Computed values

* α-WP2, -3% biaxial strain in the (100) plane: r²SCAN volume 14.1 Å³/atom; vs measured: unstrained WP2 (C2/m): volume 14.60 Å³/atom (diffraction)
* TaZn (space group P4/mmm, No. 123): WC volume 15.3 Å³/atom